First-principles data

tetragonal SrNi2As2 in #139; r²SCAN; absorption cross section per unit volume of a small sphere in water from 400 to 700 nm 29 μm²/μm³; absorption cross section per unit volume of a small sphere in water from 700 to 1350 nm 8.7 μm²/μm³
triclinic C20H14N4O4 in #2; r2SCAN+rVV10; second-order elastic constant C24 10.5 GPa; second-order elastic constant C25 0.1 GPa; second-order elastic constant C26 -7.3 GPa; second-order elastic constant C34 5.8 GPa; second-order elastic constant C35 -0.1 GPa; second-order elastic constant C36 -2.7 GPa
LiTlPuCl6 in P-31c; r2SCAN+rVV10; hole effective mass in the ab plane 3.2 m_0; c-axis hole effective mass 1.9 m_0
tetragonal Y2MgIr5B2 in #127; r²SCAN; average Y Bader charge 1.74 e; average Mg Bader charge 1.61 e; average Ir Bader charge -1.05 e; average B Bader charge 0.07 e
monoclinic VP4O12 in #15; r2SCAN+U shifted to the HSE06 gap; n(0) 1.72; ε_∞ 2.96; RI at 589 nm 1.77; double refraction at long wavelengths 0.126; 589 nm birefringence 0.158; Abbe coefficient 18
orthorhombic Hf2RhIr in #63; r²SCAN; DOS at E_F with SOC 0.33 per eV per atom; spin-orbit-corrected cohesive energy E_coh 6.91 eV per atom
orthorhombic Cs2NaLuAs2 in #72; r2SCAN+rVV10; effective mass of electrons along the crystallographic c axis 0.31 m_0; conduction-band effective mass along a 0.51 m_0; m_e*[010] 1.1 m_0
AgTi4S8 in F-43m; r²SCAN; absorption cross section per unit volume of a small sphere in water from 400 to 700 nm 15 μm²/μm³; absorption cross section per unit volume of a small sphere in water from 700 to 1350 nm 4.7 μm²/μm³
Sr3CoNbO7 in Cm; r2SCAN+U; energy separation to the next valence band of the same spin 0.52 eV
tetragonal CaAu4Bi4 in #87; r2SCAN+rVV10; bulk modulus B_0 55 GPa
tetragonal Pt2AgAu9 in #123; r²SCAN; plasma energy ħω_p 6.43 eV; r.m.s. Fermi speed 8.79 ×10⁵ m/s; ρ_0λ product 11.6 ×10⁻¹⁶ Ω m²; min. plasma freq. 6.34 eV; plasma frequency along the direction where it is highest 6.62 eV; electrical resistivity times electron mean free path (ρ·λ) for transport along the best axis 10.6 ×10⁻¹⁶ Ω m²
triclinic Mg3Mn3O4(BO3)2 in #1; r2SCAN+U; volume 9.8 Å³ per atom [experiment: Mg3Mn3O4(BO3)2 (P21/m): volume = 9.76 Å³/atom (diffraction)]